Within DD-RSH-CAM, POI3 in Pmn21 (+0.5% uniaxial strain along [001]) (remark: doubtful: the differences between the cells may be largely numerical noise or rounding) is found to have a calculated minimum vertical band gap of 4.552 eV.
Within HSE, Ca₂RuO₄ (dicalcium ruthenate) in Cmce (at 16 GPa) is found to have a largest atomic spin magnetic moment of 1.483 Bohr magnetons. Experimentally, Ca2RuO4 (Pbca) has an ordered moment of 1.3 μB (for Ru, by neutron diffraction, on a powder).
Ti₃VSi₂N₂ in P3̄m1 (lattice fixed to that of Ti₃VAl₂N₂) was studied in HSE, where its calculated band gap Eg equals 0.00 eV.
Within BEEF-vdW, C₃₄H₄₄ in P1̄ (at 0.5 GPa) is found to have a conduction-band effective mass of 4.70 m₀.
Within LDA, MnBeSeTe in P3m1 is found to have a near-Fermi-level density of states (DOS, window half-width ≈ 0.4 eV) of 0.582 states/eV per atom, a spin polarization near the Fermi level of -74.55 % and a largest atomic spin magnetic moment of 4.143 Bohr magnetons.
Sr₃C in Cmme (lattice fixed to that of Ba₃C) was studied in r²SCAN, where its near-Fermi-level density of states (DOS, window half-width ≈ 0.2 eV) equals 1.060 states/eV per atom.
LaF₃ (lanthanum(III) fluoride) in P6₃/mmc was studied in HSE (remark: doubtful: it includes the strain energy of another functional's geometry), where its formation energy equals -4.33 eV/atom. When LaF3 (P-3c1) is measured, the formation enthalpy is -1761 kJ/mol (298 K).
CoPt3GeSi3 in Pm (-1.6% biaxial strain in the (010) plane) was studied in GGA-PBEsol, where its near-Fermi-level density of states (DOS, window half-width ≈ 0.2 eV) equals 0.267 states/eV per atom, its energy difference ΔE with respect to the unstrained lattice equals 5.751 meV per atom and its average in-plane stress (tensile positive) equals -4.051 GPa.